Simulation summary

Formula & Case & Method & Magnetic moment [μB/atom] & experiment \\
\hline
CdI2-type Br₂Fe & spins 120° spiral & rVV10 & 0.00 & Br2Fe (P-3m1): saturation moment per atom 1.416 μB (in a saturating field, 4.2 K, magnetization above the metamagnetic transition at 3.15 T) \\